PW91 run on cinnabar-type mercuric telluride finished: electron effective mass = 0.42 m₀ [measured: HgTe (zincblende, F-43m): electron mass = 0.028 m_e]
DFT-PBE run on Ag (Fm-3m), at 12 GPa finished: mean atomic volume = 16.2 Å3/atom [measured: Ag (Fm-3m) at ambient pressure: volume = 17.05 Å³/atom (293 K, diffraction)]
SCAN run on cubic rubidium fluoride (Pm-3m) finished: computed lowest direct bandgap = 7.317 eV [measured: RbF (rocksalt, Fm-3m): band gap = 10.5 eV (80 K, direct, Γ15(3/2)-Γ1 interband threshold, optical absorption)]
DFT-PBE run on cubic Co3CdN (Pm-3m), nonmagnetic calculation (remark: doubtful: it includes the strain energy of another functional's geometry) finished: energy difference ΔE relative to the calculation started from ferromagnetic (FM) order = 67.67 meV per Co atom
DFT-PBE run on HgMgSeTe (Pmm2) finished: wavenumber of the lowest-lying optical phonon at the Brillouin zone centre (negative if imaginary) = 28.40 1/cm
MACE-MPA-0 (machine-learned potential) run on hexagonal ordered YIn0.5Ga0.5O3 (P-6m2), uniaxial strain ε = +2% along [11-20] finished: energy relative to the unstrained structure = 2.300 meV/atom, uniaxial tensile stress (negative in compression) = 2.669 GPa
DFT (LDA) run on rhombohedral PbMgS2 (R3m), P = 3 GPa finished: mean atomic volume = 25.9 Å3/atom
DFT-PBEsol run on cubic Ru2Ni (Fm-3m) finished: wavenumber of the lowest-lying optical phonon at the Brillouin zone centre (negative if imaginary) = 160.7 1/cm
PET-OMAD-S (machine-learned potential) run on hexagonal TaAl (P-6m2) finished: enthalpy of formation = -0.18 eV/atom [measured: TaAl (phase not stated): formation enthalpy = -19.2 kcal/mol, or -0.416 eV/atom (298 K)]
DFT-PBE run on orthorhombic lutetium niobate (Cmmm) finished: electron effective mass = 0.92 m₀
SevenNet-l3i5+D3(BJ) (machine-learned potential) run on triclinic ordered Si2.75Ge0.25N4 (P1) finished: mean atomic volume = 10.6 Å3/atom
MACE-MPA-0 (machine-learned potential) run on monoclinic Ti2WCoSi4 (Pm) finished: wavenumber of the lowest-lying optical phonon at the Brillouin zone centre (negative if imaginary) = 75.94 1/cm
DFT-r2SCAN run on AlInPAs (R3m), +0.8% biaxial strain in the (11-20) plane finished: electron effective mass = 0.10 m₀
MACE-MPA-0 (machine-learned potential) run on rutile MnF2 (P42/mnm), +3.6% biaxial strain in the (001) plane, other dimensions held (remark: not the ground state) finished: energy relative to the unstrained structure = 16.20 meV/atom, ⟨σ_∥⟩ (tension positive) = 4.838 GPa
DFT-PBEsol run on TaNbVN3 (P-6), +1% biaxial strain in the (11-20) plane finished: energy relative to the unstrained structure = 3.666 meV/atom, ⟨σ_∥⟩ (tension positive) = 5.722 GPa
MACE-MPA-0 (machine-learned potential) run on tetragonal ordered Zr0.75Ti0.25O2 (P-4m2), P = 4 GPa finished: mean atomic volume = 11.1 Å3/atom
vdW-DF-C09 run on NbWS4 (P-6m2), +0.8% biaxial strain in the (0001) plane finished: mean atomic volume = 18.2 Å3/atom
DFT-PBEsol run on alpha-silicon nitride (P31c), (0001) plane strained biaxially by +0.5% finished: out-of-plane strain ε_⊥ for the (0001) orientation = -0.282 %
optB88-vdW run on cubic PbTiO3 (Pm-3m) finished: polycrystalline shear modulus in the Voigt-Reuss-Hill approximation = 98.04 GPa, VRH Young's modulus = 249.8 GPa, c11 = 309.0 GPa, c12 = 121.4 GPa, c44 = 101.0 GPa [measured: C11 = 234 GPa (cubic paraelectric, 783 K), C44 = 62 GPa (cubic paraelectric, 783 K); PbTiO3 (P4mm): Young's modulus = 81 GPa (298 K)]
DFT-r2SCAN run on La3ScO6 (P3m1), on the lattice of La3YO6 finished: computed E_g = 3.69 eV
DFT-PBEsol run on rhombohedral ordered Cd0.5Hg0.5S0.5Se0.5 (R3m), uniaxial strain ε = +0.8% along [0001] finished: mean atomic volume = 26.9 Å3/atom
optB88-vdW run on orthorhombic Hf3NbO8 (Pmm2), uniaxial strain ε = -2.25% along [001] (remark: doubtful) finished: mean density of states in a window of roughly ±0.4 eV centred on E_F = 0.306 states/eV per atom
DFT (LDA) run on orthorhombic TiTaSi2 (Pmmm) finished: S-wave velocity of the polycrystalline material = 3.058 km/s, elastic-constant Debye temperature T_D = 416.7 K
DFT-PBEsol run on platinum(IV) oxide, 2D sheet, both in-plane lattice constants changed by +1.6% (remark: without LO-TO splitting) finished: ω_max(Γ) = 562 1/cm
DFT-PBE run on NbTiCoSi2 (I-4m2) finished: mean density of states in a window of roughly ±0.2 eV centred on E_F = 0.980 states/eV per atom, spin polarization P close to the Fermi level = 8.12 %, highest spin moment of any atom = 0.874 μ_B
Stillinger-Weber (force field) run on trigonal ordered Cd0.5Zn0.5S (P3m1), uniaxial strain ε = +2% along [11-20] finished: mean atomic volume = 22.4 Å3/atom
SCAN run on tetragonal PbNdV2O5 (P4/mmm) finished: net spin moment = 0.70 μB per atom
HSEsol run on tetragonal ordered HfGe0.5Si0.5O4 (I-4) finished: computed lowest direct bandgap = 6.559 eV
DFT-PBEsol run on orthorhombic Ba3HfTi2O9 (Pmm2) (remark: doubtful) finished: m_h* (harmonic average over directions) = 1.206 m₀
DFT-PBE run on orthorhombic zinc germanium nitride (Pna21), (010) plane strained biaxially by -1.2% finished: distance from nitrogen to the furthest atom in its first coordination sphere = 2.064 Å, out-of-plane strain ε_⊥ for the (010) orientation = 0.839 %
PET-OMat-S (machine-learned potential) run on hexagonal nickel germanide (P63/mmc) finished: enthalpy of formation = -0.27 eV/atom
DFT-PBE run on IrCuHg2 (P4/mmm) finished: mean density of states in a window of roughly ±0.2 eV centred on E_F = 0.424 states/eV per atom, average Fermi velocity = 6.320 10⁵ m/s